At the PBE+D3(BJ) level, VMn3O8 in R-3m (+0.75% uniaxial strain along [11-20]) (remark: doubtful: the average over energy may be far from the value at the Fermi level itself, and can even change the other way) shows a spin polarisation near the Fermi level of 35.92 %.
At the r²SCAN+D3(BJ) level, ordered W0.5Mo0.5S0.75Te1.25 in Pm (+1.5% [100] uniaxial strain, lateral dimensions fixed) shows a mean distance to the nearest neighbour of 2.542 Å, a shortest distance from W to its first shell of neighbours of 2.399 Å and a longest distance from W to its first shell of neighbours of 2.739 Å.
At the AM05 level, ordered Sn0.125Si0.875 in P-43m ((001)-plane biaxial strain: -1%) shows a lowest optical phonon at the zone centre (negative if imaginary) of 88.78 cm⁻¹.
At the DFT (PBEsol) level, AuCu3O2 in R-3m (at a pressure of 2.5 GPa) shows a mean electron effective mass of 0.70 electron masses.
According to r2SCAN meta-GGA, YSn3 in Fm-3m (lattice fixed to that of YCd3) has a density of states within about 0.2 eV of the Fermi level of 0.699 states/eV per atom, an elastic constant C11 of 16.06 GPa, an elastic constant C12 of 171.1 GPa and an elastic constant C44 of 7.40 GPa.
At the PET-MAD-S 1.6+D3(BJ) (machine-learned potential) level, ordered InSe0.25S0.75 in P3m1 shows a volume of 27 Å³ per atom.
At the MACE-MPA-0 (machine-learned potential) level, EuZn2CSe in P3m1 shows a formation energy of -0.2 eV per atom.
At the MACE-MPA-0 (machine-learned potential) level, SnZnO2 in P4mm (remark: doubtful: it includes the strain energy of another functional's geometry) shows a formation energy of -1.3 eV per atom.
According to DFT (PBE), beta-Ge3N4 in P63/m (+2.25% [1-100] uniaxial strain, lateral dimensions fixed) (remark: doubtful) has a hole mass (harmonic mean over directions) of 4.787 m_e.
At the SCAN level, MnFeAuAl in F-43m (remark: doubtful) shows a density of states within about 0.2 eV of the Fermi level of 0.350 states/eV per atom and a spin polarisation near the Fermi level of 80.03 %.
At the DFT (PBEsol) level, Ba4Zr3SnO12 in P4/mmm (remark: without LO-TO splitting) shows a highest zone-center phonon frequency of 720 cm⁻¹.
According to WC, Zn3PBi in Pmm2 (+0.8% biaxial strain in the (001) plane) has a volume of 22 Å³ per atom.
According to DFT (PBE), InSe in I4/mcm (lattice fixed to that of InTe) (remark: without LO-TO splitting) has a highest zone-center phonon frequency of 204 cm⁻¹. In experiments on unstrained InSe (γ (3R), R3m), the highest zone-centre phonon is 225 cm⁻¹ (single crystal, A1 nonpolar mode, Raman scattering).
According to PBEsol0, NiTa2O6 in P-1 ((001)-plane biaxial strain: +2%) has a net magnetic moment of 0.2 μB per atom.
At the SevenNet-0 (machine-learned potential) level, C40 CrSi2 ((0001)-plane biaxial strain: -1.5%) shows an energy relative to the unstrained cell of 4.901 meV/atom and a mean in-plane stress, positive in tension of -4.667 GPa.
At the DFT (PBE) level, Ti6CN5 in P-3m1 (lattice fixed to that of Hf6CN5) shows a mean distance to the nearest neighbour of 2.259 Å and a mean distance from the Ti site to its 6 nearest neighbours of 2.278 Å.
At the SCAN level, TiMoN2 in P4/mmm shows a density of states within about 0.2 eV of the Fermi level of 0.549 states/eV per atom and a mean Fermi velocity of 5.490 10⁵ m/s.
According to DFT-LDA, Co3Pd in Imm2 (remark: doubtful: it includes the strain energy of another functional's geometry) has a formation energy of 0.1 eV per atom.
According to DFT-LDA, ordered W0.5Mo0.5Te2 in Pmmn (+1.5% [001] uniaxial strain, lateral dimensions fixed) (remark: doubtful) has a mean electron effective mass of 0.67 electron masses.
At the PET-MAD-S 1.6 (machine-learned potential) level, tetragonal perovskite PbTiO3 ((001)-plane biaxial strain: +1.6%) shows an energy relative to the unstrained cell of 2.851 meV/atom and a mean in-plane stress, positive in tension of 2.191 GPa.
According to r2SCAN meta-GGA, delafossite CuAlO2 in R-3m (remark: doubtful) has a hole mass (harmonic mean over directions) of 2.471 m_e. As measured, it has a hole mass of 0.6 m_e (delafossite 3R, single crystal, in the basal plane, 300 K, ARPES).
At the HSE06+D3(BJ) level, AgLi2F3 in Immm (at a pressure of 4.5 GPa) shows a calculated band gap of 3.5 eV.
According to PET-OMAD-S (machine-learned potential), C in Fd-3m has a volume of 6 Å³ per atom. Measurements on it find a volume of 5.67 Å³/atom (303 K, diffraction).
According to DFT (PBEsol), ordered Cd0.5Zn0.5Te in P-4m2 (remark: without LO-TO splitting) has a highest zone-center phonon frequency of 171 cm⁻¹.
At the DFT (PBEsol) level, HfZr2SnO8 in Pmm2 (remark: doubtful) shows a hole mass (harmonic mean over directions) of 1.701 m_e.
According to r2SCAN meta-GGA, Si3GeSn2 in F222 has a calculated band gap of 0.0 eV.
At the revTPSS level, In4AlSbPAs5 in Cm shows a calculated band gap of 0.2 eV.
At the DFT (PBEsol) level, Cd2SSe in P3m1 shows a mean electron effective mass of 0.08 electron masses.
According to DFT-LDA, NbW2MoSe8 in Imm2 (at a pressure of 1.5 GPa) (remark: doubtful) has a density of states within about 0.4 eV of the Fermi level of 0.273 states/eV per atom.
At the PBE0@PBE level, WS2 in R3m (at a pressure of 3 GPa) shows a calculated smallest direct gap of 3.124 eV. Experimentally, WS2 (3R, R3m) at ambient pressure has a smallest direct gap of 2.06 eV (77 K, A exciton transition energy, exciton binding not added).
At the PET-OMAD-S (machine-learned potential) level, wurtzite ZnS (uniaxially strained by +1.6% along [11-20]) (remark: without LO-TO splitting) shows a highest zone-center phonon frequency of 336 cm⁻¹. When unstrained ZnS (F-43m) is measured, the highest zone-centre phonon is 278 cm⁻¹ (at 16 K, by Raman scattering).
According to DFT (PBEsol), Ga3N2As in P3m1 has a formation energy of -0.2 eV per atom.